Calculated properties

Within r2SCAN, K₂LaReN₄ (space group #82) is found to have a volume of 20.1 Å^3/atom. Within HSE06, a neutral Al-on-Ga antisite in Ga2Al2N3P (space group Cmm2) (32-atom cell) is found to have a calculated largest energy gap near the Fermi level of 0.805 eV and a calculated HOMO-LUMO gap of 0.805 eV. Within HSEsol, TiNbGe (space group #139) is found to have a density of states N(E) averaged over approximately EF ± 0.4 eV of 0.457 states/eV per atom. the VMo₄GeSi₂(1 0 1) surface (space group #140) (4.3 Å thin film) was studied in PBEsol+DMFT, where its maximum dynamically screened moment of a d shell in the paramagnetic state equals 0.146 μB, its max. instantaneous d moment equals 1.838 μB and its quasiparticle mass enhancement factor m*/mb equals 1.137. Within HSE06, the MgLaAu₄Zn₂(10-10) surface (space group #166) (3.9 Å thin film) is found to have an electron work function of 3.96 eV. BaSbO3 (space group C2/m) was studied in LDA, where its calculated band gap equals 0.63 eV. As measured, BaSbO3 (breathing-distorted cubic perovskite, Fm-3m) has a smallest direct gap of 2.54 eV (powder, 300 K, diffuse reflectance spectroscopy). the V₃Ru(0 0 1) surface (space group #63) (10.4 Å thin film) was studied in r2SCAN, where its surface energy γ equals 3.07 J m⁻². Neutral Al_Ag in TiCoAgAl (space group #99) (32-atom simulation cell) was studied in mBEEF, where its density of states N(E) averaged over approximately EF ± 0.4 eV equals 0.604 states/eV per atom, its spin polarization around the Fermi energy equals 26.77 %, its total magnetic moment per cell equals 9.076 μB and its maximum spin magnetic moment on a single atom equals 1.036 μB. An ultrathin sheet of Ga₆Se₅S was studied in HSE06 (remark: doubtful), where its E_vac − E_VBM equals 6.32 eV. TiVCSi (space group #25) was studied in LDA, where its density of states N(E) averaged over approximately EF ± 0.4 eV equals 0.664 states/eV per atom. Ni substituting for Co in Ba2CoSi2O7 (space group P-421m) (1 in 4) was studied in r2SCAN, where its lattice constant a equals 8.237 Å, its lattice parameter c equals 5.399 Å and its volumetric strain based on volume per atom equals -0.057 %. Within HSE06, neutral V_Si (next to 1 Si and 3 Sn) in Sn₅Ge₃Si₄ (space group #1) (24-atom simulation cell) is found to have a calculated HOMO-LUMO gap of 0.000 eV. BaIn6AlGa (space group P4mm) was studied in MACE-MPA-0 (machine-learned potential) (remark: doubtful: it relaxed to a cell whose proportions differ from the given one's by over 8%), where its volume equals 27.3 Å^3/atom. Within PET-OMAD-S (machine-learned potential), Ga_Ge (next to 2 Ge, 7 Si, 3 Ti and 2 Zr) in ZrTi₃Ge₃Si₅ (space group #3) (1-in-9 replacement) is found to have a substitutional energy of 0.31 eV. the BaRuZnP(1 0 0) surface (space group #129) (7.9 Å thin film) was studied in r²SCAN+SOC, where its density of states N(E) averaged over approximately EF ± 0.2 eV equals 0.539 states/eV per atom. Sb_Mn in MnIn₂GeO₆ (space group #146) (1-in-4 replacement) was studied in HSE06 (remark: doubtful: it includes the strain energy of another functional's geometry), where its substitutional energy equals 4.72 eV. Within r²SCAN+rVV10, Sb substituting for Si in TiSiC2 (space group P63mc) (1 in 8) (remark: doubtful: it includes the strain energy of another functional's geometry) is found to have a substitutional energy of 2.95 eV. Within PET-MAD-S 1.6 (machine-learned potential), neutral V_Ge in MgSc₂Ge₂ (space group #127) (relative to the pure elements, supercell of 30 atoms) is found to have a ΔEf of 2.14 eV. Within CAM-B3LYP, Br_Cl (site 3 of 3) in Pb₂PdCl₆ (space group #14) (8.33% Br-doped) is found to have a calculated largest energy gap near the Fermi level of 5.937 eV and a calculated HOMO-LUMO gap of 5.937 eV. Within evGW0@PBEsol, neutral Tl_K (site 1 of 2) in K₂TlAsCl₆ (space group #146) (30-atom simulation cell) is found to have a calculated largest energy gap near the Fermi level of 3.642 eV and a calculated HOMO-LUMO gap of 3.642 eV. Br_F in CaAgF₄ (space group #140) (1-in-16 replacement) was studied in r2SCAN, where its lattice constant a equals 5.608 Å, its lattice parameter c equals 11.12 Å, its average distance from the dopant site to its 3 nearest neighbors equals 2.578 Å and its volumetric strain based on volume per atom equals 5.764 %. Within r2SCAN, the RuCoGaGe(1 1 0) surface (space group #216) (4.2 Å thin film) is found to have a mean distance to the closest neighbouring atom of 2.500 Å, a film thickness (nucleus to nucleus) of 2.450 Å and a minimum distance between any two atoms of 2.474 Å. Within LDA, Cd_Sb (site 1 of 2) in hexagonal GeSb₄Te₇ (1-in-16 replacement) (remark: doubtful: it includes the strain energy of another functional's geometry) is found to have a substitutional energy of -0.28 eV. Ba₅Zn₃Cd₃ (space group #187) was studied in HSEsol+SOC, where its density of states N(E) averaged over approximately EF ± 0.4 eV equals 0.767 states/eV per atom.